DFT results

* C15 V2Zr (#227), under biaxial strain of -1.2% in the (001) plane: LDA volume 15 Å³/atom [observed: unstrained V2Zr (Fd-3m): volume = 17.23 Å³/atom (diffraction)]
* PbTe (#194): WC volume 41 Å³/atom [observed: PbTe (Fm-3m): volume = 33.60 Å³/atom (diffraction)]
* Pt2La3 (#148): PET-OMat-S (machine-learned potential) volume 28 Å³/atom
* CuPF4 (R-3m): TPSS volume 12 Å³/atom
* AgAsSe2 (R-3m): r2SCAN volume 21 Å³/atom [observed: volume = 22.54 Å³/atom (diffraction)]
* NbP (#109): WC volume 16 Å³/atom
* Al4NbMo (#3), 5 GPa: CHGNet 0.3.0 (machine-learned potential) volume 15 Å³/atom
* TiSiN2O (#9), uniaxial strain ∥ [001]: -1%: SevenNet-0 (machine-learned potential) volume 14 Å³/atom
* Hf2SrBaO6 (#123), uniaxial strain ∥ [100]: +0.8%: AM05 volume 14 Å³/atom
* ScCsRb2F6 (#87), under biaxial strain of -1.2% in the (110) plane: r2SCAN volume 20 Å³/atom
* D023 HfAl3 (I4/mmm): PET-OMat-S (machine-learned potential) volume 17 Å³/atom
* L11 PdPt, under biaxial strain of -1% in the (0001) plane: MS2 volume 15 Å³/atom
* WTa5C6 (#65): MACE-MPA-0 (machine-learned potential) volume 11 Å³/atom
* NbWSe2Te2 (#156): rev-vdW-DF2 volume 24 Å³/atom
* YTlGe2N4 (#82): PBEsol volume 14 Å³/atom
* AuPd (#166): r2SCAN volume 16 Å³/atom
* MoWS2Se2 (#187), under biaxial strain of -3% in the (0001) plane: LDA volume 17 Å³/atom
* HfTiO4 (I-4m2), +0.75% biaxial strain in the (001) plane: PET-MAD-S 1.6 (machine-learned potential) volume 13 Å³/atom
* SnGe2Se3 (P-3m1), +2% biaxial strain in the (0001) plane: PET-MAD-S 1.6 (machine-learned potential) volume 25 Å³/atom
* PtCu3Al8 (C222): PBEsol volume 15 Å³/atom
* ScGe2TaO6 (Fm-3m): SevenNet-l3i5 (machine-learned potential) volume 13 Å³/atom
* ordered GaP0.25As0.75 (#8): SevenNet-l3i5 (machine-learned potential) volume 23 Å³/atom
* Pd3Cr2Na (#74): PBE volume 18 Å³/atom
* Al2PAs (R3m), +1.5% biaxial strain in the (0001) plane: PBEsol volume 22 Å³/atom
* Lu5NiPb3 (P63/mcm): PBE volume 25 Å³/atom
* Nb2Ti3ZrN6 (#123), uniaxial strain ∥ [100]: +3%: PBEsol volume 10 Å³/atom
* Al3AsSb2 (#44): PBE volume 28 Å³/atom
* LuSi2NbO8 (#119), under biaxial strain of +1.2% in the (100) plane: MACE-MPA-0 (machine-learned potential) volume 11 Å³/atom
* GeC (P63/mmc), at 1.5 GPa: GFN1-xTB (tight binding) volume 17 Å³/atom
* TiZnO3 (#74): rigid-ion Morse (force field) volume 10 Å³/atom
* Ti4Si3Ge (P2/m), +1.2% biaxial strain in the (001) plane: PBEsol volume 15 Å³/atom
* ordered Ga0.5Al0.5Bi (#115): WC volume 32 Å³/atom